Calculated properties

AgAu2Sr2 (Immm) | DFT (r2SCAN) | electric field gradient Vzz at Sr -2.82 ×10²¹ V/m² | strontium electric field gradient (EFG) asymmetry parameter 0.89 | size of the Sr NMR quadrupolar coupling CQ 20.8 MHz | frequency of the uppermost Sr NQR line 3.23 MHz | electric field gradient Vzz at Ag 11.1 ×10²¹ V/m² | silver electric field gradient (EFG) asymmetry parameter 0.32
MnSc7Cl12 (R-3) | DFT (r2SCAN) | on-site magnetic moment m_Mn -0.42 μB
CoPa2SnO8 (Cmmm) | r²SCAN+U shifted to the HSE06 gap | optical absorption edge at 1 μm⁻¹ (direct transitions only) 4.43 eV | computed onset–gap separation (E_onset − E_gap) 0.21 eV | optical absorption edge at 10 μm⁻¹ (direct transitions only) 4.96 eV | direct absorption coefficient at 589 nm 0.00 per μm | ideal solar cell efficiency for a 0.5 μm thick absorber with direct absorption only 0.0 %
natrochalcite-type H3Mo2NaNi2O10 | r²SCAN+U | total magnetic moment per atom 0.00 μB/atom
NPd2Zr4 (Fd-3m) | DFT (r2SCAN) | zirconium 4d density of states at the Fermi energy per eV per zirconium atom 0.83 | palladium 4d density of states at the Fermi energy per eV per palladium atom 0.25 | nitrogen 2p density of states at the Fermi energy per eV per nitrogen atom 0.019
Cl3INb (Immm) | r²SCAN+rVV10 | electron DOS mass mde 3.8 m0 | Nc at 300 K 1.9e+20 cm^-3 | energy difference between the first and second conduction bands 0.18 eV | mh* 11 m0 | hole DOS mass mdh 15 m0 | effective density of states in the valence band at 300 K 1.5e+21 cm^-3
CrFeZr (Amm2) | DFT (r2SCAN) | smallest chromium–chromium separation d_min 2.47 angstrom | shortest Cr–Fe distance 2.50 angstrom | shortest Zr–Cr distance 2.90 angstrom
Al5PtRh4 (P4/mmm) | DFT (r2SCAN) | rigidity modulus 62.0 GPa | modulus of elasticity in tension 170 GPa | Poisson's ratio σ 0.37 | mass density 9.16 g/cc | bulk modulus B 214 GPa | elastic anisotropy index Aᵁ 5.5
Zr2ZnAs (Amm2) | DFT (r2SCAN) | Re εr at 633 nm wavelength 2.5 | imaginary part of the dielectric function at 633 nm 16
tellurium(VI) oxide (TeO3) (Pnna) | GW (G0W0 from r²SCAN) | computed Eg^dir 4.00 eV | quasi-particle pole strength at the valence band top 0.76 | spectral weight of the quasiparticle peak at the CBM 0.81 | computed energy gap including spin-orbit interaction 4.01 eV | computed min. direct gap (incl. SOC) 4.01 eV [observed: TeO3 (R-3c): band gap = 3.1 eV (reanalysis of a published diffuse reflectance spectrum)]
AgMg2InS4 (I-42m) | r²SCAN shifted to the HSE06 gap | static refractive index n(0) 2.18 | ε∞ 4.75 | refractive index at 589 nm 2.29 | long-wavelength birefringence 0.014 | birefringence value (Δn) at λ = 589 nm 0.024 | constringence 12
Se4Y5Zn (I4/m) | DFT (r2SCAN) | average Bader charge of Y 1.69 e | average Bader charge of Zn -2.12 e | average Bader charge of Se -1.58 e